formula	symmetry	system	functional	remark	result	expt.
InBSbP	P3m1	-	PET-OMAD-S (machine-learned potential)	without LO-TO splitting	highest zone-center phonon 792 cm⁻¹	-
ScInN2	P3m1, no. 156	-	GGA-PBEsol	-	electron effective mass 0.20 electron masses	-
ZrO2	P42/nmc	+3% biaxial strain in the (001) plane, other dimensions held	rigid-ion Morse (force field)	doubtful	energy relative to the unstrained cell 44.87 meV/atom; mean in-plane stress, positive in tension 20.26 GPa	-
Sc2InN3	I4/mmm, no. 139	(001) plane strained biaxially by +1.5%	PET-OMat-S (machine-learned potential)	-	mean lattice thermal conductivity at 300 K 10.94 W/(m K); lattice thermal conductivity across the c axis at 300 K 11.81 W/(m K); mean lattice thermal conductivity at 300 K with a single isotope of each element 10.95 W/(m K)	-
PtAl5	P4/mmm, no. 123	-	r²SCAN	-	density of states within about 0.2 eV of the Fermi level 0.363 states/eV per atom	-
D022 TaAl3	-	pressurized to 3 GPa	r²SCAN	-	density of states within about 0.2 eV of the Fermi level 0.130 states/eV per atom	-
ThCr2Si2-type BaCu2S2	-	(001) plane strained biaxially by +1%	PET-OMat-S+D3(BJ) (machine-learned potential)	-	mean lattice thermal conductivity at 300 K 1.726 W/(m K); lattice thermal conductivity across the c axis at 300 K 1.793 W/(m K); lattice thermal conductivity along the c axis at 300 K 1.593 W/(m K); mean lattice thermal conductivity at 300 K with a single isotope of each element 1.731 W/(m K)	unstrained BaCu2S2 (I4/mmm): thermal conductivity = 0.6 W/(m K) (polycrystal, 295 K, total thermal conductivity)
AlBNAs	R3m, no. 160	-	GGA-PBEsol	without LO-TO splitting	highest zone-center phonon 870 cm⁻¹	-